- Mn1 O8 Sr4 V1 [Cmmm]: PBE+U atomic volume 13.8 Å3/atom
- trinickel tellurate [R3]: MACE-MPA-0 (machine-learned potential) atomic volume 10.7 Å3/atom [expt.: volume 10.34 Å³/atom (diffraction)]
- MnTiO3 [R3c]: DFT-PBE (remark: not the ground state) atomic volume 10.9 Å3/atom [expt.: MnTiO3 (R-3): volume 10.89 Å³/atom (diffraction)]
- P1 Pb1 S1 Y1 [P4/mmm], (001) plane strained biaxially by +2.4%: DFT-r2SCAN atomic volume 25.6 Å3/atom
- lead dichloride [Fm-3m], uniaxially strained by +1.5% along [110]: DFT-PBE atomic volume 29.4 Å3/atom [expt.: unstrained PbCl2 (Pnma): volume 25.91 Å³/atom (diffraction)]
- O9 Sn1 Sr3 Ti2 [P4/mmm]: rigid-ion Morse (force field) atomic volume 12.5 Å3/atom
- LuCu2Tl [Fm-3m]: PBE+D3(BJ) atomic volume 17.3 Å3/atom
- F4 Mg1 Mn1 [Cmmm]: PET-OMat-S (machine-learned potential) atomic volume 12.6 Å3/atom
- ordered Si0.125Ge0.875 [Amm2]: DFT-PBEsol atomic volume 23.9 Å3/atom
- molybdenum monophosphide [P6_3/mmc]: DFT-PBE atomic volume 14.5 Å3/atom [expt.: MoP (P-6m2): volume 14.35 Å³/atom (diffraction)]
- Al2 I1 N1 [P-6m2]: vdW-DF atomic volume 22.8 Å3/atom
- Cr1 Hf1 Sb2 [P-3m1]: PW91 (remark: not the ground state) atomic volume 23.1 Å3/atom